At the DFT (r2SCAN) level, CsPbBi (Pc, No. 7) shows a V/N of 44.3 Å³/atom.
At the r2SCAN+rVV10 level, Zn3BeS4 (I-42m, No. 121) shows a ΔH_f of -1.03 eV per atom.
At the DFT-PBE level, K2MnCl6 (Fm-3m) shows a V/N of 27.0 Å³/atom. Measurements on it find a volume of 24.92 Å³/atom (diffraction).
According to DFT (r2SCAN), CaAl2Si2 (P-3m1, No. 164) (nonmagnetic calculation) has a theoretical density of 2.37 g cm⁻³, an atomization energy per atom of 4.08 eV per atom and a D(E_F) of 0.09 per eV per atom.
At the DFT-PBE level, ZrTiO4 (I-4m2, No. 119) shows a ΔH_f of -3.20 eV per atom. Experiment gives ZrTiO4 (alloy, Pbcn) a formation enthalpy of -2024 kJ/mol (298 K, oxide-melt solution calorimetry).
At the DFT (r2SCAN) level, TiIrP (Pnma) (no spin) shows a shear modulus of 110 GPa and a Young's modulus of 287 GPa.
At the DFT (r2SCAN) level, LiCo2RhO6 (R3, No. 146) shows a maximum local magnetic moment of 0.43 μB, a magnetic polarization J of 0.26 T, a Fermi-level spin polarization magnitude of 100 % and an energetic preference for ferromagnetism over the lowest-lying alternative ordering of 9 meV per magnetic atom.
At the r2SCAN+rVV10 level, LaRu2P2 (I4/mmm, No. 139) shows a ΔH_f of -1.15 eV per atom.
According to DFT-PBE, Ce2IrIn8 (P4/mmm) has a calculated band gap of 0.00 eV. In the lab, it shows a band gap of 0 eV (a metal, no gap).
At the DFT-PBE level, B2 TbTe shows a ΔH_f of -1.20 eV per atom. Experiment gives TbTe (Fm-3m) a formation enthalpy of -340 kJ/mol (powder, 298 K, EMF of concentration cells).
According to DFT-PBE, NbSeCl (R3m, No. 160) has an exfoliation energy of 1.9 meV Å⁻².
According to DFT (r2SCAN), Li2Mn3O5 (C2/m, No. 12) has a V/N of 9.3 Å³/atom.